First-principles data

Task: estimate the MACE-MPA-0 (machine-learned potential) result for SrCaZrTiO6 [I-4].
Answer: cell volume per atom 12.9 Å3/atom

Q: What does DFT (r2SCAN) give for CaCu5-type LaCo5 [P6/mmm, hexagonal] (at 12 GPa)?
A: The cell volume per atom is 13.5 Å3/atom.
Experimentally, LaCo5 (P6/mmm) at ambient pressure has a volume of 14.96 Å³/atom (diffraction).

Q: What does PET-OMAD-S+D3(BJ) (machine-learned potential) give for the scandium magnesium hafnium oxide Sc2MgHfO6 [R-3, rhombohedral] (at 3 GPa)?
A: The cell volume per atom is 11.5 Å3/atom.

Task: estimate the DFT-PBEsol result for Cl3 Cs2 Hf1 I3 [R3m, rhombohedral].
Answer: cell volume per atom 38.3 Å3/atom

Task: estimate the DFT-PBEsol result for the hafnium zirconium nitride Hf5ZrN6 [C2/m, monoclinic] (-1% biaxial strain in the (001) plane).
Answer: cell volume per atom 11.3 Å3/atom

Q: What does DFT-PBE give for ordered HgSe0.5Te0.5 [P3m1, trigonal]?
A: The cell volume per atom is 33.9 Å3/atom.

Q: What does PET-OMat-S (machine-learned potential) give for As1 In3 N1 P1 [P3m1, trigonal] (+0.75% uniaxial strain along [0001])?
A: The cell volume per atom is 23.8 Å3/atom.

Q: What does DFT-PBEsol give for the zirconium tantalum carbide ZrTa2C3 [P-3m1, trigonal]?
A: The cell volume per atom is 11.5 Å3/atom.

Q: What does vdW-DF2 give for the titanium vanadium boride Ti3VB4 [Pm, monoclinic]?
A: The cell volume per atom is 10.7 Å3/atom.

Task: estimate the DFT-PBEsol result for Ag4 Cl3 F1 [P4/mmm, tetragonal] (-1% biaxial strain in the (110) plane).
Answer: cell volume per atom 18.7 Å3/atom

Q: What does MACE-MPA-0+D3(BJ) (machine-learned potential) give for the magnesium cadmium zinc oxide MgCdZn2O4 [Amm2, orthorhombic] (+2.4% biaxial strain in the (001) plane)?
A: The cell volume per atom is 14.0 Å3/atom.

Q: What does PET-MAD-S 1.6 (machine-learned potential) give for Be [P63/mmc, hexagonal] (-0.8% biaxial strain in the (0001) plane)?
A: The cell volume per atom is 7.8 Å3/atom.
Measurements on unstrained Be (P63/mmc) find a volume of 8.11 Å³/atom (diffraction).

Q: What does PET-OMat-S (machine-learned potential) give for baddeleyite-type TiO2 (-1.6% biaxial strain in the (001) plane)?
A: The cell volume per atom is 9.8 Å3/atom.
In the lab, unstrained TiO2 (P21/c) shows a volume of 8.68 Å³/atom (diffraction).

Q: What does DFT-PBE give for Ge2 O6 Ti1 Zr1 [P4mm, tetragonal]?
A: The cell volume per atom is 13.9 Å3/atom.

Task: estimate the DFT-PBEsol result for the tantalum niobium vanadium nitride Ta3Nb4VN8 [Cm, monoclinic] (-2.4% biaxial strain in the (001) plane).
Answer: cell volume per atom 10.0 Å3/atom

Q: What does DFT-PBE give for TlScF4 [P4/mmm] (+2% uniaxial strain along [001])?
A: The cell volume per atom is 18.9 Å3/atom.

Q: What does PET-MAD-S 1.6 (machine-learned potential) give for Cu3Au-type PaIr3 (-2.4% biaxial strain in the (001) plane)?
A: The cell volume per atom is 16.5 Å3/atom.
As measured, unstrained PaIr3 (Pm-3m) has a volume of 16.57 Å³/atom (diffraction).

Q: What does PW91 give for the lead tin selenide Pb2SnSe3 [P-3m1, trigonal] (at 4 GPa)?
A: The cell volume per atom is 27.2 Å3/atom.

Task: estimate the DFT-PBE result for intermetallic ErPrMn4Co13 [Cm, monoclinic].
Answer: cell volume per atom 13.2 Å3/atom

Q: What does rVV10 give for B1 Ga1 P2 [P-6m2, hexagonal]?
A: The cell volume per atom is 21.2 Å3/atom.

Task: estimate the CHGNet 0.3.0+D3(BJ) (machine-learned potential) result for As2 Se3 [C2/m, monoclinic] (+1% uniaxial strain along [001]) (remark: doubtful: it relaxed to a cell whose proportions differ from the given one's by over 8%).
Answer: cell volume per atom 22.8 Å3/atom
Experiment gives unstrained As2 Se3 (C2/m) a volume of 23.13 Å³/atom (diffraction).

Task: estimate the PET-OMat-S (machine-learned potential) result for C3 Si2 W1 [P3m1, trigonal].
Answer: cell volume per atom 11.3 Å3/atom

Task: estimate the DFT-PBE result for ordered Cd0.2Zn0.8Se [I-4m2, tetragonal] (+1.2% biaxial strain in the (001) plane).
Answer: cell volume per atom 25.0 Å3/atom

Q: What does DFT-PBEsol give for intermetallic AuNi2 [Immm, orthorhombic]?
A: The cell volume per atom is 12.6 Å3/atom.